First-principles data

| crystal | space group | system | theory | remark | result | experiment |
|---|---|---|---|---|---|---|
| Cs₂PuCl₆ | P3̄m1, no. 164 | - | DFT-PBEsol | - | lattice constant a 7.370 Å; lattice constant c 6.029 Å; density 4.230 g/cm³; mean distance to the nearest neighbour 2.816 Å | a = 7.44, c = 6.04 Å (J1_13 type) |
| AlGaN₂ | P3m1, no. 156 | -2.4% axial strain in the [0001] direction | DFT-PBEsol | - | lattice constant a 3.162 Å; lattice constant c 4.973 Å; density 4.808 g/cm³; mean distance to the nearest neighbour 1.898 Å; shortest distance from N to its first shell of neighbours 1.881 Å; longest distance from N to its first shell of neighbours 1.941 Å | - |
| In₃Al₂Sb₃As₂ | Cm, no. 8 | (001) plane strained biaxially by -2% | DFT-HSE06 | - | lattice constant a 14.27 Å; lattice constant b 4.298 Å; lattice constant c 10.72 Å; density 5.228 g/cm³; mean distance to the nearest neighbour 2.569 Å; shortest distance from In to its first shell of neighbours 2.620 Å | - |
| Ca₃FeNb₂O₉ | P3̄m1, no. 164 | - | DFT-r2SCAN | - | lattice constant a 5.586 Å; lattice constant c 6.866 Å; density 4.527 g/cm³; mean distance to the nearest neighbour 2.114 Å | - |
| Si₂Te₃ | P3̄1m, no. 162 | - | r²SCAN+rVV10 | - | lattice constant a 6.795 Å; lattice constant c 7.085 Å; density 5.146 g/cm³; mean distance to the nearest neighbour 2.536 Å; shortest distance from Si to its first shell of neighbours 2.286 Å; longest distance from Si to its first shell of neighbours 2.848 Å | Si2Te3 (hexagonal, P-31c): density 4.53 g/cm³ (X-ray) |
| NiCu₆ | C2/m, no. 12 | - | DFT-r2SCAN | - | lattice constant a 8.341 Å; lattice constant b 2.517 Å; lattice constant c 7.542 Å; density 9.273 g/cm³; mean distance to the nearest neighbour 2.497 Å; β of the conventional cell 95.69 ° | - |
| Fe4Ni3 | I4/mmm | -3.6% uniaxial strain along [001] | DFT-r2SCAN | - | lattice constant a 2.528 Å; lattice constant c 24.56 Å; density 8.455 g/cm³; mean distance to the nearest neighbour 2.468 Å; shortest distance from Ni to its first shell of neighbours 2.450 Å; longest distance from Ni to its first shell of neighbours 2.528 Å | - |
| HfTaW₂C₄ | C2/m, no. 12 | (001) plane strained biaxially by +0.8% | DFT-r2SCAN | - | lattice constant a 10.48 Å; lattice constant b 3.163 Å; lattice constant c 5.466 Å; density 14.39 g/cm³; mean distance to the nearest neighbour 2.188 Å; shortest distance from W to its first shell of neighbours 2.149 Å | - |
| AlAu₃O₆ | C2/m, no. 12 | +0.5% axial strain in the [010] direction | DFT-HSE06 | doubtful: two programs disagree under PBEsol | lattice constant a 9.077 Å | - |
| ZrV₃S₅Te₃ | P3m1, no. 156 | - | r²SCAN+D3(BJ) | - | lattice constant a 3.381 Å; lattice constant c 25.71 Å; density 5.137 g/cm³; mean distance to the nearest neighbour 2.506 Å | - |
| Ti2Sn3S6Se4 | P3m1 | - | r²SCAN+D3(BJ) | - | lattice constant a 3.630 Å; lattice constant c 29.89 Å; density 4.673 g/cm³; mean distance to the nearest neighbour 2.548 Å | - |
| Ag3Cu3P2S8 | P1 | - | DFT-HSE06 | - | lattice constant a 6.290 Å; lattice constant b 6.418 Å; lattice constant c 7.748 Å; density 4.421 g/cm³; mean distance to the nearest neighbour 2.194 Å | - |
| Al3N2As | I-4m2 | +0.75% biaxial strain in the (001) plane | DFT-r2SCAN | - | lattice constant a 3.459 Å; lattice constant c 13.76 Å; density 3.710 g/cm³; mean distance to the nearest neighbour 2.024 Å; shortest distance from As to its first shell of neighbours 2.341 Å; longest distance from As to its first shell of neighbours 2.341 Å | - |
| WNi₄ | I4/m, no. 87 | - | DFT-r2SCAN | - | lattice constant a 5.688 Å; lattice constant c 3.518 Å; density 12.21 g/cm³; mean distance to the nearest neighbour 2.510 Å; shortest distance from Ni to its first shell of neighbours 2.507 Å; longest distance from Ni to its first shell of neighbours 2.552 Å | a = 5.73 Å (tI10) |
| In₂BiS₄ | Imma, no. 74 | +4.5% axial strain in the [010] direction | DFT-r2SCAN | - | lattice constant a 7.819 Å; lattice constant b 8.468 Å; lattice constant c 11.01 Å; density 5.166 g/cm³; mean distance to the nearest neighbour 2.656 Å; shortest distance from S to its first shell of neighbours 2.595 Å | - |
| B2 ScRu | - | - | DFT-r2SCAN | - | lattice constant a 3.200 Å; density 7.400 g/cm³; mean distance to the nearest neighbour 2.771 Å | a = 3.203 Å (diffraction), density 7.4 g/cm³ (B2) |
| SiSn | Cm, no. 8 | (001) plane strained biaxially by -1% | DFT-r2SCAN | - | lattice constant a 11.58 Å; lattice constant b 4.194 Å; lattice constant c 14.33 Å; density 4.203 g/cm³; mean distance to the nearest neighbour 2.490 Å; shortest distance from Sn to its first shell of neighbours 2.510 Å | - |
| ScPtCuAl | F4̄3m, no. 216 | - | DFT-r2SCAN | - | lattice constant a 6.265 Å; density 8.928 g/cm³; mean distance to the nearest neighbour 2.713 Å | - |
| Al₃B₅P₅As₃ | P3m1, no. 156 | - | DFT-r2SCAN | - | lattice constant a 3.481 Å; lattice constant c 23.72 Å; density 3.432 g/cm³; mean distance to the nearest neighbour 2.110 Å | - |
| TmAgSe₂ | P4̄2₁m, no. 113 | - | DFT-PBEsol | - | lattice constant a 6.674 Å; lattice constant c 4.178 Å; density 7.758 g/cm³; mean distance to the nearest neighbour 2.699 Å | TmAgSe2 (orthorhombic, AgErSe2 type, P212121): density 7.35 g/cm³ (X-ray density) |
| MnNi₂As | P4/mmm, no. 123 | (001) plane strained biaxially by -1.6% | DFT-PBEsol | - | lattice constant a 3.514 Å; lattice constant c 3.693 Å; density 9.005 g/cm³; mean distance to the nearest neighbour 2.485 Å; shortest distance from Ni to its first shell of neighbours 2.485 Å; longest distance from Ni to its first shell of neighbours 2.549 Å | - |
| Ni₅Ge | Cmme, no. 67 | treated as non-magnetic | DFT-r2SCAN | - | lattice constant a 5.018 Å; lattice constant b 6.814 Å; lattice constant c 7.600 Å; density 9.357 g/cm³; mean distance to the nearest neighbour 2.460 Å | - |
| HfSn₄Se₁₀ | P3̄m1, no. 164 | (0001) plane strained biaxially by +1% | r²SCAN+D3(BJ) | - | lattice constant a 3.847 Å; lattice constant c 30.89 Å; density 6.053 g/cm³; mean distance to the nearest neighbour 2.712 Å; shortest distance from Hf to its first shell of neighbours 2.685 Å; longest distance from Hf to its first shell of neighbours 2.685 Å | - |
| CsRb₃Gd₄Se₈ | R3̄m, no. 166 | - | DFT-PBEsol | - | lattice constant a 8.443 Å; lattice constant c 23.87 Å; density 5.577 g/cm³; mean distance to the nearest neighbour 3.022 Å | - |
| Mn₃Pt₂Fe₃ | R3̄m, no. 166 | at p = 3 GPa | DFT-PBEsol | not the ground state | lattice constant a 4.114 Å; lattice constant c 20.36 Å; density 12.06 g/cm³; mean distance to the nearest neighbour 2.517 Å; shortest distance from Fe to its first shell of neighbours 2.517 Å; longest distance from Fe to its first shell of neighbours 2.568 Å | - |
| CuAs₂O₆ | P1̄, no. 2 | -0.8% axial strain in the [010] direction | HSE06+D3 | - | lattice constant a 4.692 Å; lattice constant b 5.064 Å; lattice constant c 5.439 Å; density 4.054 g/cm³; mean distance to the nearest neighbour 1.730 Å; shortest distance from Cu to its first shell of neighbours 1.890 Å | - |
| GeBi₂Te₄ | R3̄m, no. 166 | (101̄0) plane strained biaxially by +2% | r²SCAN+rVV10 | - | lattice constant a 4.318 Å; lattice constant c 42.89 Å; density 7.094 g/cm³; mean distance to the nearest neighbour 3.023 Å; shortest distance from Ge to its first shell of neighbours 2.996 Å; longest distance from Ge to its first shell of neighbours 3.019 Å | unstrained GeBi2Te4 (trigonal, R-3m): a = 4.322 Å, density 7.512 g/cm³ (X-ray density) |
| CoPtCu₅ | Cm, no. 8 | - | DFT-PBEsol | - | lattice constant a 10.95 Å; lattice constant b 2.611 Å; lattice constant c 6.227 Å; density 11.44 g/cm³; mean distance to the nearest neighbour 2.496 Å; β of the conventional cell 111.2 ° | - |
| ZrTiV₂Pd₁₂ | I4/mmm, no. 139 | - | DFT-PBEsol | - | lattice constant a 5.490 Å; lattice constant c 15.52 Å; density 10.78 g/cm³; mean distance to the nearest neighbour 2.724 Å | - |
| In6AlGaPtO8 | F-43m | - | DFT-r2SCAN | - | lattice constant a 9.990 Å; density 7.386 g/cm³; mean distance to the nearest neighbour 2.033 Å | - |
| Mg₂SnS₄ | I4̄2m, no. 121 | - | DFT-HSE06 | - | lattice constant a 5.832 Å; lattice constant c 10.51 Å; density 2.745 g/cm³; mean distance to the nearest neighbour 2.411 Å; shortest distance from S to its first shell of neighbours 2.392 Å; longest distance from S to its first shell of neighbours 2.457 Å | Mg2SnS4 (orthorhombic, Pnma): density 3.237 g/cm³ (single crystal, calculated from X-ray cell) |
| FeCu₂ | P2₁/m, no. 11 | - | DFT-PBEsol | not the ground state | lattice constant a 3.622 Å; lattice constant b 3.581 Å; lattice constant c 5.554 Å; density 8.916 g/cm³; mean distance to the nearest neighbour 2.487 Å; β of the conventional cell 109.0 ° | - |